Simulation summary

Mo3 Rh1 (Pm-3n, cubic)
functional: LDA
volume: 15 Å^3/atom

La4PdPtSi6 (C2)
functional: PBEsol
volume: 21 Å^3/atom

Cr3 V1 (Immm, orthorhombic)
functional: HSE12s
volume: 11 Å^3/atom

ordered Al0.5In0.5P0.25As0.75 (C2/m, monoclinic), (001) biaxial strain, ε = +2.4%
functional: HSE06
volume: 21 Å^3/atom

P1 Sb1 Se2 Te1 (Cm, monoclinic)
functional: r2SCAN+D3(BJ)
volume: 28 Å^3/atom

Ge1 Pb1 Si2 Sn4 (Cm, monoclinic), (001) biaxial strain, ε = +3%
functional: LDA
volume: 29 Å^3/atom

B3 beryllium selenide
functional: r²SCAN
volume: 17 Å^3/atom

half-Heusler TiIrAs
functional: PBEsol
volume: 17 Å^3/atom

Hf1 Se3 Te3 Zr2 (P31m, trigonal)
functional: LDA
volume: 26 Å^3/atom

RaMgPH (P3m1), -1% biaxial strain in the (0001) plane
functional: PBEsol
volume: 22 Å^3/atom

CsAgLi2Sn2S4 (Cm)
functional: PBEsol
volume: 29 Å^3/atom

Cl2 F1 Lu1 (C2/c, monoclinic), P = 16 GPa
functional: BLYP+D3
volume: 17 Å^3/atom

BN (boron nitride) (P6_3/mmc, hexagonal), NiAs-type before relaxation
functional: rev-vdW-DF2
volume: 5 Å^3/atom
measured: BN (F-43m): volume 5.91 Å³/atom (diffraction)

kesterite CuAgZnSnS4
functional: PET-MAD-S 1.6 (machine-learned potential)
volume: 21 Å^3/atom

Ge2 S2 Se4 Sn1 (P3m1, trigonal)
functional: r2SCAN+D3(BJ)-ATM
volume: 23 Å^3/atom

K2NiF4-type calcium orthosilicate, (100) biaxial strain, ε = -1%
functional: PBE0
volume: 10 Å^3/atom
measured: unstrained Ca2SiO4 (P21/c): volume 12.32 Å³/atom (diffraction)

RhPb2 (Fm-3m)
functional: MACE-MPA-0 (machine-learned potential)
volume: 25 Å^3/atom
measured: RhPb2 (I4/mcm): volume 21.64 Å³/atom (diffraction)

ordered Ta2.5Nb0.5S2 (Cmmm, orthorhombic)
functional: r2SCAN+D3(BJ)
volume: 17 Å^3/atom

Cd1 Cu2 Se1 Sn1 Te3 (Cm, monoclinic), uniaxial strain ∥ [010]: +3%
functional: r²SCAN
volume: 29 Å^3/atom

ordered Hg0.25Zn0.75Te (P-43m, cubic)
functional: Stillinger-Weber (force field)
volume: 30 Å^3/atom

Al4P3Sb (I-42m)
functional: PBEsol
volume: 22 Å^3/atom

SnGe (P-3m1), at 1 GPa
functional: optB88-vdW
volume: 30 Å^3/atom

Ca5 S6 Sr1 (C2/m, monoclinic)
functional: PBEsol
volume: 23 Å^3/atom

Fe1 V3 (Pm-3n, cubic)
functional: PET-OMat-S (machine-learned potential)
volume: 13 Å^3/atom